First-principles data

Ba2BiFeS5 (space group Pnma) / HSE06+D3 / Debye characteristic temperature 235 K
wurtzite AlN (space group P6_3mc) / PBE+D3 / high-frequency relative permittivity 4.51; vs expt.: electronic permittivity 4.6
LuFe2O4 (space group R-3m) / r²SCAN+rVV10 / theoretical bandgap energy 0.00 eV; vs expt.: optical gap 0.5 eV (roughly, the onset of charge transfer from Fe²⁺ to Fe³⁺, at an unstated temperature, from optical transmittance, on a single crystal)
ThRh3 (space group Pm-3m) / DFT-PBE / volume 17.6 Å^3/atom; vs expt.: volume 17.82 Å³/atom (diffraction)
chalcopyrite ZnSnP2 / r²SCAN, harmonic / highest Γ-point phonon frequency including LO-TO splitting 360 cm^-1
zinc-blende HgTe / r²SCAN+rVV10 / TO phonon frequency at Γ 106 cm^-1; vs expt.: zone-centre TO phonon 14 meV (zincblende, 300 K)
hexagonal close-packed Mg / DFT-r2SCAN / volume 22.6 Å^3/atom; vs expt.: volume 23.79 Å³/atom (diffraction)
rutile TiO2 / AM05 / cell parameter a 4.598 angstrom / c lattice constant 2.937 angstrom; vs expt.: a = 4.594, c = 2.958 Å (rutile, 298 K)
cubic CsSnCl3 (space group Pm-3m), on the r2SCAN+rVV10 structure / r²SCAN0 / theoretical bandgap energy 1.75 eV; vs expt.: optical gap 2.83 eV (at room temperature, by diffuse reflectance, on a powder)
NiPS3 (space group C2/m) / r²SCAN+rVV10 / m_spin(Ni) 1.39 μB; vs expt.: ordered moment 1.05 μB (monoclinic layered honeycomb, for Ni, quoted from earlier experiment)
monoclinic WO2 / DFT-HSE06 / ΔH_f -1.88 eV per atom; vs expt.: formation enthalpy -589.5 kJ/mol (monoclinic, 298 K)
CdI2-type MnI2 / HSE06+D3 (remark: D3 may have made this false) / m_spin(Mn) 4.58 μB; vs expt.: ordered moment 4.6 μB (hexagonal, for Mn, neutron diffraction)
Heusler Fe2MnSi / r²SCAN+rVV10 (remark: in its own antiferromagnetic order) / net spin moment 0.00 μ_B/atom; vs expt.: saturation moment per atom 0.44 μB (L2_1)
CeRu4P12 (space group Im-3) / optB88-vdW / volume 15.8 Å^3/atom
AuIn2 (space group Fm-3m) / DFT-HSE06 / cell parameter a 6.584 angstrom; vs expt.: a = 6.51 Å (CaF2 type)
alpha-FeP4 / DFT-PBE / cell parameter a 4.624 angstrom / lattice constant b 13.696 angstrom / c lattice constant 7.023 angstrom / lattice angle β 101.46 deg
kesterite Cu2ZnGeSe4 / revPBE / cell parameter a 5.719 angstrom / c lattice constant 11.358 angstrom; vs expt.: a = 5.61 Å (X-ray diffraction)
cubic Cs2SnBr6 / r²SCAN0 / cell parameter a 10.956 angstrom; vs expt.: a = 10.77 Å (K2PtCl6 type)
EuGa2Se4 (space group Fddd) / DFT-r2SCAN / volume 26.5 Å^3/atom; vs expt.: volume 26.18 Å³/atom (diffraction)
CsBi3Se5 (space group Pnma) / DFT-PBEsol / volume 32.1 Å^3/atom; vs expt.: volume 32.86 Å³/atom (293 K, diffraction)
buetschliite (K2Ca(CO3)2) / r²SCANh / ΔH_f -2.18 eV per atom
B1 CaSe / r²SCAN+rVV10 / total (electronic + ionic) dielectric constant 10.7; vs expt.: static permittivity 7.8
beta-Nb3Br8 / MS2 / cell parameter a 7.105 angstrom / c lattice constant 41.339 angstrom; vs expt.: a = 7.08, c = 38.975 Å (β)
CoCr2O4 spinel / r²SCAN+D4 / m_spin(Co) 2.38 μB / m_spin(Cr) 2.41 μB